Computed values

Calculations on gamma-magnesium orthogermanate (+3% uniaxial strain parallel to [001]) with HSE06 hybrid DFT yield a lowest Γ-point phonon frequency excluding acoustic modes (imaginary reported as negative) of 195.9 cm^-1.

With DFT-LDA, we obtain for Ba$_2$CuO$_3$ (space group Immm) (-0.5% uniaxial strain parallel to [001]) a D(E) averaged from about 0.2 eV below to about 0.2 eV above E$_F$ of 0.119 states/eV per atom.

With r2SCAN meta-GGA, we obtain for CrVO4-type indium vanadate a B$_0$ of 88 GPa. Experiment gives it a bulk modulus of 69 GPa (powder, synchrotron X-ray diffraction in a diamond-anvil cell).

Calculations on Ti$_2$VSi$_3$ (space group Amm2) (under 12 GPa) with mBEEF yield a D(E) averaged from about 0.2 eV below to about 0.2 eV above E$_F$ of 0.497 states/eV per atom.

Calculations on Sn$_2$Ge$_3$C (space group P3m1) (ε$_{biax}$ = -1.2% in the (10$\bar{1}$0) plane) with GGA-PBEsol yield a mean atomic volume of 21.9 Å^3/atom.

With HSE12s, we obtain for CaCdCu4O6 (space group Pmm2) a D(E) averaged from about 0.4 eV below to about 0.4 eV above E$_F$ of 0.208 states/eV per atom.

Calculations on ZrGaAl$_2$ (space group Fmmm) with HISS yield a computed band gap E$_g$ of 0.00 eV.

With r2SCAN meta-GGA, we obtain for Cd$_3$PFI$_2$ (space group Pm) (remark: doubtful) a hole effective mass (harmonic mean over directions) of 0.364 m_0.

Calculations on LaFBr$_2$ (space group P6$_3$/mmc) (-1.5% uniaxial strain parallel to [11$\bar{2}$0]) with PET-MAD-S 1.6+D3(BJ) (machine-learned potential) yield a strain energy per atom of 1.521 meV atom⁻¹ and a uniaxial stress (tension positive) of -1.190 GPa.

Calculations on SrCa$_2$S$_3$ (space group P$\bar{3}$m1) with PET-OMAD-S (machine-learned potential) (remark: without LO-TO splitting) yield a maximum zone-center phonon frequency (no LO-TO splitting) of 305 cm^-1.

With MACE-MPA-0 (machine-learned potential), we obtain for Sc$_6$O (space group P$\bar{3}$1m) (under 1 GPa) a lowest Γ-point phonon frequency excluding acoustic modes (imaginary reported as negative) of 145.5 cm^-1.

Calculations on InGa$_3$PSb$_2$As (space group Pmm2) (uniaxial [001] strain of -3%, laterally clamped) with M06-SX yield a computed band gap E$_g$ of 0.72 eV.